Relaxed structures from a DFT study of K on Sc's site in Sc2O3 (Ia-3)

They can include metastable forms and reference structures, such as a clean host or a free molecule. Learned potentials proposed many of the starting structures, and made any amorphous part.

A periodic cell (KO48Sc31, charge -1, net moment 1 μB), relaxed in HSE06:
80
Lattice="0 0 -9.8336 0 9.8336 0 9.8336 0 0" pbc="T T T"
Sc 4.9 4.9 -9.832
Sc 7.337 6.95 -9.814
Sc 2.493 7.681 -9.819
O 3.485 1.272 -8.896
O 6.27 3.634 -8.9
O 1.418 6.12 -8.899
O 0.943 3.484 -8.564
O 3.621 3.963 -8.456
O 8.547 5.821 -8.45
O 5.842 6.262 -8.529
O 4.061 8.442 -8.544
O 8.15 8.442 -8.5
O 6.12 0.961 -8.439
O 8.624 1.615 -8.411
O 1.43 8.632 -8.254
Sc 4.874 2.455 -7.732
Sc 0.081 7.285 -7.686
Sc 2.122 4.865 -7.389
Sc 7.015 4.891 -7.375
Sc 2.812 9.79 -7.382
Sc 7.604 0.183 -7.286
Sc 9.798 2.475 -7.036
Sc 4.938 7.383 -7.019
O 1.272 0.944 -6.363
O 8.53 3.996 -6.278
O 3.634 5.844 -6.316
O 8.84 8.419 -6.282
O 6.185 8.921 -6.251
O 3.967 1.384 -6.208
O 5.852 3.52 -6.206
O 0.953 6.27 -6.206
O 1.386 3.624 -5.864
O 6.307 6.207 -5.852
O 3.554 8.522 -5.851
O 8.443 1.312 -5.765
Sc 0.022 0.017 -4.932
Sc 4.894 0.002 -4.904
Sc 2.447 2.101 -4.945
Sc 7.371 2.84 -4.876
Sc 0.004 4.91 -4.912
Sc 4.915 4.913 -4.918
Sc 2.474 7.01 -4.935
Sc 7.355 7.729 -4.901
O 1.38 8.534 -4.079
O 6.268 1.313 -3.997
O 3.518 3.631 -3.991
O 8.45 6.213 -3.989
O 0.924 1.379 -3.712
O 3.615 0.938 -3.557
O 8.903 3.569 -3.63
O 1.311 5.847 -3.563
O 3.996 6.316 -3.624
O 5.863 8.445 -3.612
O 8.556 8.891 -3.558
O 6.205 3.995 -3.513
Sc 4.886 2.453 -2.821
Sc 0.046 7.372 -2.832
Sc 7.031 0.054 -2.475
Sc 2.818 4.938 -2.457
Sc 7.745 4.942 -2.456
Sc 2.148 9.794 -2.472
Sc 0.033 2.466 -2.156
Sc 4.946 7.383 -2.1
O 8.41 1.193 -1.614
O 1.294 4.044 -1.399
O 6.214 5.856 -1.373
O 1.201 8.223 -1.437
O 3.72 8.893 -1.4
O 5.783 1.385 -1.304
O 3.982 3.55 -1.31
O 8.884 6.361 -1.278
O 1.573 1.397 -1.185
O 8.442 3.704 -0.939
O 3.571 6.201 -0.941
O 6.423 8.559 -0.901
Sc 2.451 2.789 -0.056
Sc 4.92 0.004 0
Sc 7.353 2.168 -0.049
Sc 0.011 4.91 -0.015
K 9.777 9.784 -0.004

A periodic cell (KO48Sc31), relaxed in HSE06:
80
Lattice="0 0 -9.8336 0 9.8336 0 9.8336 0 0" pbc="T T T"
Sc 7.365 7.023 -9.801
K 0.03 0.037 -9.75
O 3.55 1.275 -8.88
O 6.247 3.646 -8.918
O 1.4 6.247 -8.839
O 0.912 3.476 -8.553
O 8.246 8.398 -8.62
O 8.56 1.721 -8.455
O 5.838 6.286 -8.525
O 4.001 8.447 -8.537
O 6.27 0.987 -8.434
O 3.608 3.983 -8.445
O 8.524 5.752 -8.443
O 1.388 8.563 -8.097
Sc 4.909 2.48 -7.738
Sc 9.677 7.252 -7.61
Sc 2.107 4.9 -7.359
Sc 6.999 4.882 -7.372
Sc 2.911 9.827 -7.323
Sc 7.656 9.761 -7.284
Sc 9.82 2.517 -6.952
Sc 4.926 7.348 -7.008
O 1.279 0.909 -6.425
O 8.527 3.998 -6.253
O 3.619 5.842 -6.307
O 6.192 8.877 -6.271
O 3.999 1.377 -6.207
O 5.85 3.516 -6.207
O 0.921 6.245 -6.177
O 8.871 8.409 -6.109
O 8.453 1.29 -5.85
O 1.386 3.608 -5.852
O 6.309 6.197 -5.846
O 3.574 8.526 -5.834
Sc 2.465 2.092 -4.933
Sc 7.377 2.815 -4.887
Sc 4.921 4.914 -4.909
Sc 9.832 4.916 -4.875
Sc 2.452 7.017 -4.927
Sc 7.38 7.703 -4.853
Sc 0.008 9.813 -4.913
Sc 4.927 9.823 -4.883
O 6.293 1.298 -3.986
O 3.513 3.619 -3.996
O 8.453 6.206 -3.956
O 1.392 8.541 -4.045
O 0.94 1.392 -3.72
O 3.632 0.933 -3.567
O 8.897 3.549 -3.619
O 3.991 6.309 -3.632
O 5.872 8.445 -3.617
O 6.204 3.978 -3.518
O 1.311 5.854 -3.538
O 8.565 8.894 -3.483
Sc 4.884 2.458 -2.833
Sc 0.047 7.383 -2.792
Sc 7.049 0.036 -2.462
Sc 2.822 4.93 -2.469
Sc 7.73 4.952 -2.452
Sc 2.154 9.813 -2.478
Sc 0.046 2.473 -2.155
Sc 4.964 7.381 -2.119
O 8.429 1.191 -1.576
O 1.307 4.061 -1.368
O 6.205 5.862 -1.385
O 1.184 8.275 -1.397
O 3.718 8.899 -1.395
O 5.768 1.386 -1.308
O 3.997 3.562 -1.311
O 8.895 6.355 -1.265
O 1.608 1.424 -1.186
O 3.553 6.21 -0.954
O 8.45 3.715 -0.948
O 6.359 8.559 -0.936
Sc 7.287 2.22 -0.168
Sc 2.479 2.813 -0.051
Sc 2.531 7.67 -0.069
Sc 4.909 4.928 0.001
Sc 9.826 4.925 -0.018
Sc 4.938 9.821 -0.018

A periodic cell (KO48Sc31, charge +2, net moment 4 μB), relaxed in HSE06 with forces of up to 0.17 eV/Å left:
80
Lattice="0 0 -9.8336 0 9.8336 0 9.8336 0 0" pbc="T T T"
K 0.017 0.028 -9.777
O 3.488 1.28 -8.91
O 6.251 3.654 -8.917
O 1.405 6.205 -8.858
O 0.92 3.472 -8.556
O 8.159 8.466 -8.568
O 8.568 1.717 -8.453
O 8.533 5.808 -8.458
O 5.834 6.289 -8.54
O 3.962 8.447 -8.541
O 6.225 1.002 -8.442
O 3.616 3.985 -8.447
O 1.392 8.614 -8.132
Sc 4.905 2.492 -7.727
Sc 9.798 7.184 -7.617
Sc 2.123 4.886 -7.355
Sc 7 4.894 -7.373
Sc 2.897 0.009 -7.312
Sc 7.58 0.075 -7.219
Sc 9.829 2.534 -6.95
Sc 4.912 7.355 -7.021
O 1.28 0.934 -6.364
O 8.531 4.011 -6.269
O 3.618 5.841 -6.312
O 8.837 8.424 -6.266
O 6.178 8.897 -6.267
O 3.994 1.392 -6.211
O 5.85 3.525 -6.217
O 0.932 6.244 -6.184
O 6.296 6.205 -5.863
O 8.457 1.313 -5.822
O 1.387 3.616 -5.841
O 3.567 8.527 -5.834
Sc 2.48 2.102 -4.918
Sc 7.344 2.833 -4.897
Sc 4.918 4.915 -4.916
Sc 9.827 4.917 -4.881
Sc 2.476 7.001 -4.935
Sc 7.352 7.699 -4.888
Sc 0.016 9.832 -4.921
Sc 4.924 9.825 -4.886
O 1.376 8.521 -4.093
O 6.295 1.302 -3.992
O 3.519 3.619 -3.991
O 8.445 6.213 -3.981
O 3.641 0.925 -3.577
O 0.969 1.37 -3.607
O 8.873 3.553 -3.636
O 3.984 6.305 -3.635
O 5.881 8.435 -3.615
O 8.563 8.896 -3.561
O 6.197 3.986 -3.524
O 1.3 5.846 -3.534
Sc 4.888 2.452 -2.83
Sc 0.028 7.37 -2.811
Sc 2.208 9.673 -2.576
Sc 7.05 0.032 -2.479
Sc 2.814 4.912 -2.482
Sc 7.709 4.969 -2.478
Sc 9.761 2.519 -2.194
Sc 4.966 7.359 -2.142
O 8.423 1.182 -1.565
O 1.293 3.95 -1.391
O 6.206 5.865 -1.385
O 1.185 8.277 -1.422
O 3.742 8.865 -1.416
O 5.765 1.369 -1.312
O 3.996 3.56 -1.303
O 8.893 6.348 -1.278
O 1.727 1.354 -1.219
O 8.424 3.721 -0.967
O 3.546 6.19 -0.971
O 6.42 8.566 -0.896
Sc 7.261 2.223 -0.164
Sc 2.532 7.646 -0.087
Sc 2.523 2.878 -0.005
Sc 4.911 4.929 -0.005
Sc 9.825 4.91 -0.033
Sc 7.332 6.958 0
Sc 4.926 9.817 -0.023

A periodic cell (KO48Sc31, charge +1, net moment 3 μB), relaxed in HSE06 with forces of up to 0.13 eV/Å left:
80
Lattice="0 0 -9.8336 0 9.8336 0 9.8336 0 0" pbc="T T T"
Sc 9.826 4.923 -9.82
Sc 7.366 7.032 -9.791
Sc 7.294 2.161 -9.748
O 3.405 1.268 -8.931
O 6.267 3.632 -8.881
O 1.388 6.243 -8.856
O 0.952 3.526 -8.565
O 8.251 8.42 -8.636
O 3.622 3.985 -8.458
O 5.843 6.283 -8.534
O 3.978 8.448 -8.545
O 6.1 0.942 -8.42
O 8.644 1.582 -8.408
O 8.524 5.755 -8.449
O 1.359 8.565 -8.154
Sc 4.877 2.464 -7.719
Sc 9.661 7.288 -7.616
Sc 2.1 4.9 -7.353
Sc 7 4.89 -7.355
Sc 7.674 0.03 -7.34
Sc 2.861 9.812 -7.323
Sc 9.788 2.467 -7.017
Sc 4.938 7.373 -7.024
O 1.273 0.903 -6.343
O 8.52 3.987 -6.279
O 3.626 5.845 -6.316
O 6.205 8.885 -6.281
O 3.967 1.379 -6.231
O 5.833 3.511 -6.211
O 0.922 6.255 -6.2
O 8.879 8.44 -6.096
O 1.388 3.608 -5.854
O 8.466 1.297 -5.768
O 6.311 6.202 -5.849
O 3.564 8.524 -5.845
Sc 2.488 2.109 -4.942
Sc 7.365 2.811 -4.913
Sc 4.918 4.912 -4.92
Sc 9.829 4.926 -4.93
Sc 2.456 6.997 -4.949
Sc 7.366 7.715 -4.888
Sc 4.937 9.831 -4.938
Sc 9.811 9.821 -4.898
O 1.379 8.518 -4.071
O 6.28 1.298 -3.992
O 3.53 3.616 -3.982
O 8.438 6.215 -3.963
O 3.657 0.914 -3.586
O 1.013 1.407 -3.588
O 8.901 3.571 -3.647
O 1.307 5.824 -3.556
O 3.992 6.309 -3.636
O 5.867 8.448 -3.628
O 6.208 3.978 -3.529
O 8.57 8.923 -3.407
Sc 4.909 2.449 -2.82
Sc 0.04 7.34 -2.797
Sc 2.237 9.654 -2.574
Sc 6.956 0.002 -2.497
Sc 2.839 4.941 -2.488
Sc 7.71 4.944 -2.47
Sc 0.07 2.629 -2.227
Sc 4.97 7.359 -2.12
O 8.475 1.247 -1.684
O 1.31 4.037 -1.379
O 6.219 5.855 -1.385
O 1.209 8.229 -1.43
O 3.729 8.865 -1.417
O 1.71 1.38 -1.309
O 5.855 1.386 -1.288
O 4.006 3.558 -1.307
O 8.892 6.294 -1.267
O 8.434 3.583 -0.979
O 3.571 6.188 -0.952
O 6.351 8.554 -0.946
Sc 2.538 7.646 -0.068
K 0.044 0.024 -0.011
Sc 2.517 2.891 -0.009
Sc 4.937 4.926 -0.008
Sc 4.917 9.827 -0.006

A periodic cell (KO48Sc31, charge -1, net moment 1 μB), relaxed in DD-RSH-CAM with forces of up to 0.11 eV/Å left:
80
Lattice="0 0 -9.8336 0 9.8336 0 9.8336 0 0" pbc="T T T"
Sc 2.519 2.903 -9.812
Sc 9.821 4.917 -9.828
Sc 7.377 7.038 -9.786
Sc 2.474 7.667 -9.796
O 3.435 1.287 -8.915
O 6.26 3.629 -8.898
O 1.385 6.131 -8.907
O 8.247 8.421 -8.646
O 0.956 3.491 -8.549
O 3.626 3.986 -8.451
O 8.537 5.786 -8.452
O 5.853 6.278 -8.526
O 4.044 8.455 -8.537
O 6.121 0.943 -8.446
O 8.639 1.603 -8.412
O 1.418 8.646 -8.246
Sc 4.894 2.442 -7.729
Sc 9.799 7.374 -7.683
Sc 7.683 0.037 -7.368
Sc 2.085 4.904 -7.378
Sc 7.015 4.895 -7.382
Sc 2.795 9.779 -7.363
Sc 9.78 2.462 -7.016
Sc 4.945 7.385 -7.019
O 1.276 0.949 -6.301
O 8.518 3.989 -6.272
O 3.622 5.846 -6.314
O 6.215 8.9 -6.275
O 3.962 1.382 -6.221
O 5.839 3.525 -6.213
O 0.93 6.265 -6.215
O 8.901 8.458 -6.134
O 1.372 3.621 -5.853
O 6.307 6.208 -5.854
O 8.451 1.304 -5.773
O 3.565 8.52 -5.846
Sc 2.46 6.996 -4.96
Sc 4.93 0.001 -4.934
Sc 9.815 0.003 -4.908
Sc 2.449 2.102 -4.931
Sc 7.357 2.821 -4.909
Sc 4.917 4.922 -4.918
Sc 9.827 4.925 -4.931
Sc 7.388 7.737 -4.896
O 1.386 8.518 -4.072
O 6.268 1.315 -3.988
O 3.526 3.621 -3.977
O 8.45 6.211 -3.976
O 3.636 0.921 -3.58
O 0.979 1.379 -3.587
O 8.875 3.571 -3.639
O 1.303 5.835 -3.561
O 3.974 6.306 -3.627
O 5.862 8.456 -3.629
O 6.201 3.988 -3.529
O 8.555 8.888 -3.485
Sc 4.898 2.454 -2.819
Sc 0.029 7.357 -2.811
Sc 2.209 9.662 -2.571
Sc 7.014 0.039 -2.465
Sc 2.816 4.938 -2.463
Sc 7.713 4.965 -2.451
Sc 9.746 2.527 -2.19
Sc 4.953 7.385 -2.106
O 8.397 1.203 -1.598
O 1.298 3.958 -1.392
O 6.212 5.87 -1.38
O 1.208 8.23 -1.442
O 3.701 8.879 -1.399
O 5.777 1.386 -1.299
O 3.99 3.574 -1.304
O 8.893 6.341 -1.282
O 1.696 1.377 -1.225
O 8.427 3.706 -0.951
O 3.565 6.202 -0.94
O 6.342 8.557 -0.947
K 0.005 0.009 -0.02
Sc 7.345 2.156 -0.021
Sc 4.935 4.938 -0.005
Sc 4.915 9.829 -0.005

A periodic cell (KO48Sc31, charge -2), relaxed in DD-RSH-CAM:
80
Lattice="0 0 -9.8336 0 9.8336 0 9.8336 0 0" pbc="T T T"
Sc 7.371 7.025 -9.787
Sc 2.471 7.677 -9.803
O 3.486 1.279 -8.889
O 6.262 3.625 -8.9
O 1.386 6.135 -8.899
O 0.945 3.487 -8.557
O 8.229 8.405 -8.636
O 3.621 3.971 -8.458
O 5.846 6.266 -8.523
O 4.053 8.446 -8.537
O 6.135 0.936 -8.449
O 8.63 1.604 -8.407
O 8.533 5.78 -8.449
O 1.428 8.631 -8.232
Sc 4.888 2.439 -7.74
Sc 9.799 7.361 -7.68
Sc 7.676 0.033 -7.364
Sc 2.096 4.889 -7.397
Sc 7.013 4.889 -7.381
Sc 2.808 9.784 -7.374
Sc 9.783 2.462 -7.027
Sc 4.943 7.378 -7.017
O 1.278 0.946 -6.349
O 8.52 3.986 -6.269
O 3.625 5.847 -6.312
O 6.207 8.898 -6.266
O 3.97 1.377 -6.214
O 5.846 3.523 -6.21
O 0.934 6.263 -6.211
O 8.895 8.446 -6.138
O 1.376 3.622 -5.865
O 6.309 6.207 -5.85
O 8.445 1.299 -5.782
O 3.566 8.52 -5.849
Sc 4.916 0 -4.919
Sc 9.832 0 -4.92
Sc 2.438 2.096 -4.947
Sc 7.378 2.819 -4.891
Sc 4.915 4.916 -4.919
Sc 9.832 4.917 -4.919
Sc 2.453 7.014 -4.947
Sc 7.393 7.736 -4.892
O 1.386 8.535 -4.056
O 6.265 1.312 -3.989
O 3.522 3.625 -3.989
O 8.455 6.21 -3.973
O 0.935 1.387 -3.701
O 3.624 0.935 -3.573
O 8.897 3.57 -3.627
O 1.312 5.846 -3.57
O 3.984 6.31 -3.629
O 5.861 8.456 -3.625
O 6.206 3.985 -3.526
O 8.553 8.886 -3.49
Sc 4.888 2.454 -2.821
Sc 0.048 7.371 -2.811
Sc 7.024 0.049 -2.464
Sc 2.818 4.944 -2.457
Sc 2.155 9.8 -2.474
Sc 7.735 4.943 -2.442
Sc 0.032 2.471 -2.159
Sc 4.943 7.394 -2.1
O 8.404 1.2 -1.605
O 1.298 4.053 -1.39
O 6.21 5.862 -1.38
O 1.199 8.23 -1.431
O 3.696 8.896 -1.389
O 5.779 1.387 -1.301
O 3.985 3.567 -1.315
O 8.885 6.345 -1.282
O 1.603 1.429 -1.205
O 8.445 3.697 -0.939
O 3.569 6.208 -0.938
O 6.344 8.554 -0.95
Sc 2.461 2.809 -0.051
K 0.001 0.002 0
Sc 4.915 0 -0.002
Sc 7.36 2.156 -0.036
Sc 4.916 4.917 -0.003
Sc 9.833 4.916 -0.002

A periodic cell (KO48Sc31, charge -1, net moment 1 μB), relaxed in DD-RSH-CAM:
80
Lattice="0 0 -9.8336 0 9.8336 0 9.8336 0 0" pbc="T T T"
Sc 4.921 0.002 -9.832
Sc 2.487 7.678 -9.818
K 9.819 9.82 -9.818
O 3.49 1.275 -8.891
O 6.266 3.63 -8.901
O 1.405 6.125 -8.888
O 0.94 3.492 -8.556
O 8.107 8.466 -8.616
O 3.619 3.961 -8.459
O 8.534 5.873 -8.45
O 5.839 6.256 -8.535
O 4.054 8.447 -8.54
O 6.128 0.956 -8.437
O 8.623 1.603 -8.397
O 1.431 8.63 -8.244
Sc 4.879 2.447 -7.733
Sc 0.085 7.303 -7.652
Sc 2.121 4.867 -7.39
Sc 7.014 4.896 -7.377
Sc 2.817 9.792 -7.375
Sc 7.619 0.172 -7.264
Sc 9.8 2.476 -7.029
Sc 4.935 7.381 -7.021
O 1.277 0.945 -6.355
O 8.529 4 -6.278
O 3.631 5.845 -6.309
O 8.847 8.453 -6.265
O 6.191 8.916 -6.253
O 3.967 1.378 -6.209
O 5.857 3.528 -6.212
O 0.956 6.264 -6.203
O 1.382 3.622 -5.865
O 6.306 6.214 -5.862
O 3.562 8.517 -5.851
O 8.447 1.318 -5.763
Sc 2.443 2.096 -4.942
Sc 7.371 2.838 -4.879
Sc 0.005 4.908 -4.909
Sc 4.916 4.913 -4.921
Sc 2.475 7.012 -4.932
Sc 7.383 7.734 -4.912
Sc 0.017 9.831 -4.933
Sc 4.901 9.831 -4.904
O 1.379 8.527 -4.068
O 6.264 1.315 -3.992
O 3.526 3.625 -3.986
O 8.46 6.212 -3.989
O 0.929 1.372 -3.706
O 3.614 0.934 -3.563
O 8.902 3.571 -3.624
O 1.314 5.846 -3.567
O 3.991 6.309 -3.625
O 5.868 8.451 -3.616
O 6.21 3.987 -3.525
O 8.555 8.886 -3.546
Sc 4.886 2.448 -2.819
Sc 0.049 7.371 -2.826
Sc 7.036 0.051 -2.477
Sc 2.816 4.937 -2.457
Sc 7.747 4.932 -2.462
Sc 2.148 9.797 -2.469
Sc 0.031 2.458 -2.157
Sc 4.937 7.389 -2.111
O 8.414 1.187 -1.595
O 1.295 4.045 -1.387
O 6.205 5.846 -1.387
O 1.192 8.231 -1.428
O 3.712 8.889 -1.393
O 5.789 1.376 -1.304
O 3.976 3.554 -1.312
O 8.876 6.341 -1.293
O 1.581 1.409 -1.19
O 8.444 3.701 -0.934
O 3.57 6.203 -0.941
O 6.401 8.545 -0.922
Sc 2.454 2.793 -0.053
Sc 7.357 2.164 -0.04
Sc 0.009 4.915 -0.012
Sc 4.894 4.895 0.001
Sc 7.312 6.927 -0.025

A periodic cell (KO48Sc31, net moment 2 μB), relaxed in DD-RSH-CAM with forces of up to 0.11 eV/Å left:
80
Lattice="0 0 -9.8336 0 9.8336 0 9.8336 0 0" pbc="T T T"
K 0 0.028 -9.826
Sc 2.538 2.898 -9.803
Sc 9.819 4.907 -9.826
Sc 4.927 4.955 -9.827
Sc 7.383 7.032 -9.785
Sc 2.476 7.674 -9.792
Sc 4.924 9.814 -9.83
O 3.488 1.292 -8.902
O 6.255 3.645 -8.907
O 1.391 6.113 -8.895
O 8.263 8.421 -8.638
O 6.242 0.982 -8.451
O 8.616 1.722 -8.453
O 0.936 3.434 -8.529
O 5.862 6.285 -8.517
O 4.054 8.462 -8.521
O 3.628 3.982 -8.434
O 8.544 5.781 -8.449
O 1.425 8.646 -8.234
Sc 4.92 2.452 -7.714
Sc 9.814 7.354 -7.675
Sc 2.105 4.911 -7.363
Sc 7.022 4.904 -7.377
Sc 2.812 9.784 -7.352
Sc 7.651 9.747 -7.303
Sc 4.932 7.361 -7.012
Sc 0.026 2.522 -6.906
O 1.285 0.96 -6.283
O 8.535 3.995 -6.257
O 3.622 5.845 -6.303
O 6.207 8.871 -6.267
O 3.983 1.379 -6.212
O 5.855 3.529 -6.212
O 0.938 6.263 -6.199
O 8.891 8.439 -6.118
O 8.445 1.303 -5.869
O 1.383 3.633 -5.823
O 6.307 6.202 -5.842
O 3.566 8.516 -5.838
Sc 2.472 2.093 -4.907
Sc 7.351 2.819 -4.913
Sc 4.92 4.918 -4.912
Sc 9.822 4.952 -4.899
Sc 2.462 6.999 -4.941
Sc 7.383 7.713 -4.867
Sc 4.926 9.829 -4.92
Sc 9.819 9.829 -4.899
O 1.379 8.52 -4.066
O 6.281 1.308 -3.994
O 3.528 3.621 -3.972
O 8.451 6.218 -3.954
O 3.64 0.914 -3.577
O 0.975 1.376 -3.58
O 8.872 3.565 -3.64
O 3.976 6.298 -3.619
O 5.863 8.448 -3.619
O 6.201 3.979 -3.527
O 1.302 5.843 -3.537
O 8.555 8.894 -3.481
Sc 4.885 2.459 -2.831
Sc 0.036 7.367 -2.785
Sc 2.212 9.661 -2.562
Sc 7.019 0.028 -2.47
Sc 7.704 4.973 -2.454
Sc 2.813 4.932 -2.449
Sc 9.745 2.528 -2.195
Sc 4.944 7.38 -2.096
O 8.389 1.209 -1.579
O 1.297 3.933 -1.38
O 6.212 5.876 -1.373
O 1.197 8.261 -1.418
O 3.708 8.886 -1.382
O 5.754 1.384 -1.312
O 4.001 3.576 -1.294
O 8.896 6.333 -1.272
O 1.707 1.37 -1.202
O 8.413 3.712 -0.966
O 3.557 6.203 -0.933
O 6.347 8.559 -0.94
Sc 7.236 2.215 -0.159

A periodic cell (KO48Sc31, charge +2, net moment 4 μB), relaxed in DD-RSH-CAM:
80
Lattice="0 0 -9.8336 0 9.8336 0 9.8336 0 0" pbc="T T T"
Sc 2.534 2.889 -9.811
K 9.828 9.829 -9.819
O 3.499 1.29 -8.894
O 6.258 3.651 -8.913
O 1.394 6.219 -8.849
O 8.142 8.475 -8.612
O 6.225 0.994 -8.451
O 8.625 1.712 -8.468
O 0.938 3.494 -8.541
O 8.525 5.839 -8.458
O 5.834 6.284 -8.542
O 3.938 8.452 -8.536
O 3.625 3.988 -8.446
O 1.369 8.643 -8.125
Sc 4.921 2.482 -7.725
Sc 9.796 7.175 -7.595
Sc 2.132 4.9 -7.358
Sc 7.003 4.902 -7.371
Sc 2.91 0.03 -7.297
Sc 7.563 0.065 -7.205
Sc 4.904 7.357 -7.024
Sc 0.031 2.553 -6.933
O 1.289 0.943 -6.359
O 8.538 4.013 -6.27
O 3.619 5.85 -6.304
O 8.826 8.433 -6.267
O 6.174 8.893 -6.261
O 4.001 1.39 -6.201
O 5.86 3.534 -6.22
O 0.94 6.243 -6.181
O 8.453 1.323 -5.861
O 6.291 6.209 -5.866
O 1.395 3.625 -5.835
O 3.566 8.528 -5.833
Sc 2.475 2.105 -4.905
Sc 7.346 2.832 -4.905
Sc -0.001 4.919 -4.876
Sc 4.917 4.914 -4.917
Sc 2.481 6.999 -4.925
Sc 7.362 7.7 -4.891
Sc 0.008 9.827 -4.931
Sc 4.923 9.822 -4.879
O 1.372 8.517 -4.087
O 6.291 1.302 -3.995
O 3.53 3.613 -3.98
O 8.454 6.214 -3.977
O 3.635 0.924 -3.569
O 0.964 1.36 -3.621
O 8.871 3.556 -3.639
O 3.983 6.295 -3.629
O 5.883 8.439 -3.614
O 8.562 8.895 -3.558
O 6.203 3.981 -3.534
O 1.303 5.845 -3.536
Sc 4.894 2.454 -2.829
Sc 0.028 7.366 -2.815
Sc 2.203 9.675 -2.59
Sc 7.047 0.027 -2.484
Sc 2.811 4.906 -2.479
Sc 7.712 4.957 -2.481
Sc 9.752 2.513 -2.201
Sc 4.961 7.362 -2.142
O 8.411 1.189 -1.562
O 1.297 3.933 -1.381
O 6.205 5.855 -1.39
O 1.196 8.273 -1.43
O 3.73 8.86 -1.415
O 5.767 1.363 -1.315
O 3.992 3.557 -1.299
O 8.887 6.339 -1.283
O 1.698 1.355 -1.19
O 8.428 3.717 -0.967
O 3.553 6.186 -0.97
O 6.4 8.552 -0.908
Sc 7.243 2.22 -0.168
Sc 2.539 7.636 -0.096
Sc 4.911 4.923 -0.006
Sc 9.831 4.913 -0.03
Sc 7.312 6.938 -0.028
Sc 4.924 9.816 -0.011

A periodic cell (KO48Sc31, charge +1, net moment 1 μB), relaxed in DD-RSH-CAM:
80
Lattice="0 0 -9.8336 0 9.8336 0 9.8336 0 0" pbc="T T T"
Sc 2.535 2.909 -9.809
Sc 9.828 4.915 -9.823
Sc 7.367 7.024 -9.798
Sc 7.298 2.181 -9.737
O 3.436 1.288 -8.912
O 6.264 3.634 -8.873
O 1.366 6.232 -8.868
O 0.959 3.525 -8.556
O 8.259 8.408 -8.641
O 3.631 3.996 -8.451
O 8.518 5.753 -8.455
O 5.843 6.288 -8.533
O 3.941 8.451 -8.54
O 6.106 0.945 -8.428
O 8.648 1.575 -8.414
O 1.355 8.632 -8.143
Sc 4.886 2.468 -7.71
Sc 9.666 7.268 -7.629
Sc 2.094 4.915 -7.364
Sc 6.999 4.898 -7.352
Sc 2.879 0.017 -7.305
Sc 7.676 0.022 -7.344
Sc 9.789 2.469 -7.016
Sc 4.929 7.373 -7.023
O 1.283 0.92 -6.338
O 8.517 3.986 -6.276
O 3.619 5.851 -6.309
O 6.204 8.886 -6.28
O 3.973 1.388 -6.215
O 5.84 3.521 -6.209
O 0.923 6.259 -6.205
O 8.88 8.441 -6.111
O 1.379 3.613 -5.858
O 6.304 6.209 -5.853
O 8.466 1.297 -5.776
O 3.565 8.531 -5.846
Sc 2.458 6.997 -4.951
Sc 2.465 2.114 -4.928
Sc 7.366 2.811 -4.915
Sc 4.919 4.916 -4.918
Sc 9.83 4.927 -4.934
Sc 7.375 7.713 -4.893
Sc 4.935 9.831 -4.933
Sc 9.817 9.828 -4.904
O 1.377 8.513 -4.07
O 6.276 1.297 -3.989
O 3.538 3.61 -3.977
O 8.447 6.213 -3.964
O 3.657 0.921 -3.578
O 1.007 1.389 -3.589
O 8.897 3.577 -3.649
O 1.311 5.827 -3.559
O 3.985 6.3 -3.631
O 5.86 8.443 -3.633
O 6.213 3.973 -3.534
O 8.56 8.914 -3.428
Sc 4.919 2.454 -2.814
Sc 0.033 7.341 -2.804
Sc 2.23 9.661 -2.591
Sc 2.84 4.928 -2.492
Sc 7.71 4.942 -2.463
Sc 6.939 9.806 -2.514
Sc 0.058 2.635 -2.248
Sc 4.966 7.353 -2.121
O 8.477 1.202 -1.71
O 1.322 3.998 -1.384
O 6.22 5.852 -1.379
O 1.209 8.242 -1.437
O 3.721 8.862 -1.414
O 5.884 1.379 -1.29
O 4.01 3.557 -1.298
O 8.896 6.292 -1.275
O 1.716 1.369 -1.237
O 8.449 3.582 -0.988
O 3.572 6.184 -0.96
O 6.337 8.545 -0.947
Sc 2.528 7.625 -0.081
K 0.012 0.004 -0.021
Sc 4.942 4.932 -0.004
Sc 4.914 9.825 -0.004
